Computed values

Crystal & Space group & System & Functional & Remark & ΔE_f [eV per atom] & measured \\
\hline
cesium strontium iodide & #1 & - & DFT (PBEsol) & doubtful: it includes the strain energy of another functional's geometry & -1.8 & - \\
Cs2PbSnBr4Cl2 & #139 & - & DFT (r2SCAN) & - & -1.6 & - \\
Ge7Si3 & #160 & - & MACE-MPA-0 (machine-learned potential) & - & 0.0 & - \\
boron suboxide & #166 & - & DFT (PBEsol) & - & -0.7 & - \\
NbV2MoO6 & #146 & - & DFT (PBEsol) & doubtful & -2.2 & - \\
GdYIn2O6 & Cm & - & DFT (PBE) & - & -2.5 & - \\
ZrRuV & #189 & - & DFT (PBE) & - & -0.2 & - \\
Ni4AgCuSn2 & #123 & - & DFT-LDA & doubtful: it includes the strain energy of another functional's geometry & -0.1 & - \\
BeGa2O4 & #11 & - & DFT (PBEsol) & doubtful: it includes the strain energy of another functional's geometry & -2.2 & - \\
arsenic nitride & #36 & sheet, 1 layer thick & PET-MAD-S 1.6 (machine-learned potential) & doubtful: it includes the strain energy of another functional's geometry & 0.3 & - \\
LaZn2 & #74 & - & DFT (PBEsol) & - & -0.4 & formation enthalpy = -101.1 kJ/mol (powder, 298 K, solution calorimetry in liquid tin) \\
WMoSe3Te & #12 & - & r2SCAN+D3(BJ) & - & -0.6 & - \\
LaSc2BiO6 & #25 & - & DFT-LDA & doubtful: it includes the strain energy of another functional's geometry & -3.2 & - \\
CsKAgInCl6 & #216 & - & DFT (r2SCAN) & - & -1.6 & - \\
TiVSi4 & #11 & - & DFT-LDA & doubtful: it includes the strain energy of another functional's geometry & -0.5 & - \\
PbHgTe2 & #160 & - & PET-OMat-S+D3(BJ) (machine-learned potential) & - & 0.0 & - \\
Sc2InAlN4 & #8 & - & LAK & doubtful: it includes the strain energy of another functional's geometry & -1.3 & - \\
MoSi3C4 & #156 & - & PET-OMAD-S (machine-learned potential) & - & 0.0 & - \\
La2B4O8BrCl & #1 & - & DFT (PBE) & doubtful: it includes the strain energy of another functional's geometry & -2.7 & - \\
V4Co2Ni2SiGe3 & Fmm2 & - & SevenNet-l3i5 (machine-learned potential) & - & -0.3 & - \\
Ni2CuZn & Fm-3m & - & MACE-MPA-0 (machine-learned potential) & - & -0.1 & - \\
Ca6N2BiSb & #225 & - & DFT (PBEsol) & doubtful: it includes the strain energy of another functional's geometry & -1.2 & - \\
rhombohedral K2Sn2O3 & #166 & - & WC & doubtful: it includes the strain energy of another functional's geometry & -1.4 & - \\
Co4NiSi10 & #166 & - & DFT (PBEsol) & doubtful: it includes the strain energy of another functional's geometry & -0.5 & - \\